Computed values

Task: estimate the PBEsol result for the In<sub>Si</sub> defect (site 1 of 2) in Ge<sub>3</sub>N<sub>8</sub>Si<sub>2</sub>Sn (No. 6) (on 1 of 4 sublattice sites).
Answer: substitution energy E<sub>sub</sub> 4.4 eV

Q: What does PET-OMat-S (machine-learned potential) give for the neutral Sb<sub>In</sub> defect (site 6 of 6) in AsIn<sub>6</sub>Sb<sub>5</sub> (No. 156) (36-atom supercell, referenced to the pure elements)?
A: The energy of formation is 1.2 eV.

Q: What does r2SCAN give for a 2D slab of InTe (indium(II) telluride)?
A: The E<sub>vac</sub> − E<sub>CBM</sub> is 3.7 eV.

Q: What does PBEsol give for BrClCuH<sub>4</sub>O<sub>4</sub>Pb<sub>2</sub> (No. 99)?
A: The theoretical density is 5.656 g/cc, the average nearest-neighbor distance ⟨d<sub>NN</sub>⟩ is 1.515 Å, the cell parameter a is 5.853 Å, the lattice parameter c is 5.666 Å, the average nearest-neighbor distance for chlorine atoms is 2.274 Å and the average nearest-neighbor distance for bromine atoms is 2.618 Å.

Q: What does PBEsol give for AgO (argentic oxide) (No. 131)?
A: The theoretical energy gap is 0.0 eV.
Measurements on AgO (P21/c) find a band gap of 1.1 eV (upper end of a quoted experimental range).

Q: What does r2SCAN give for O<sub>8</sub>ScTa<sub>2</sub>Y (No. 3)?
A: The atomic volume is 12 Å³ per atom.

Task: estimate the revPBE result for a 2D slab of HfMo<sub>2</sub>S<sub>6</sub>.
Answer: theoretical energy gap 0.0 eV

Q: What does HSE06 give for Cl<sub>6</sub>Cs<sub>4</sub>Zn (No. 229)?
A: The theoretical max. energy gap near E<sub>F</sub> is 5.234 eV and the theoretical energy of the lowest unoccupied state relative to the highest occupied state is 5.234 eV.

Q: What does LDA give for the (100) face of Ir<sub>2</sub>Si<sub>2</sub>Y (No. 139) (film thickness 8.0 Å)?
A: The theoretical energy gap is 0.0 eV.
In the lab, bulk Ir2Si2Y (P4/nmm) shows a band gap of 0 eV (a metal, no gap).

Q: What does LDA give for a 2D slab of YCl (yttrium monochloride) (No. 166) (layer number N = 1)?
A: The vacuum work function is 4.9 eV.

Q: What does PBEsol give for the (010) face of B<sub>2</sub>NbTi (No. 38) (film thickness 4.9 Å)?
A: The vacuum work function is 4.0 eV.

Q: What does PBEsol give for the Cd<sub>Ga</sub> defect in Ga<sub>2</sub>S<sub>2</sub>Te (No. 109) (on 1 of 12 sublattice sites)?
A: The substitution energy E<sub>sub</sub> is 1.2 eV.

Q: What does r2SCAN give for NbO<sub>8</sub>VZr<sub>2</sub> (No. 82) (remark: doubtful)?
A: The hole effective mass (harmonic mean over directions) is 4.052 m0.

Task: estimate the PBEsol result for the (110) surface of CoNbO4 (C2/m) (7.2 Å film).
Answer: average nearest-neighbor distance ⟨d<sub>NN</sub>⟩ 1.843 Å, height difference between the highest and lowest nuclei in the film 6.359 Å and shortest interatomic distance 1.808 Å

Task: estimate the PBE result for the (001) surface of C49 TiSi2 (Cmcm) (7.1 Å film) (remark: doubtful: it includes the strain energy of another functional's geometry).
Answer: E<sub>surf</sub> 1.6 J/m^2

Q: What does HSE06 give for a (11-20)-oriented slab of Al<sub>2</sub>CaSi<sub>2</sub> (thickness of about 8 Å, with substitution of the outermost Ca by Sr)?
A: The E<sub>vac</sub> − E<sub>CBM</sub> is 2.9 eV.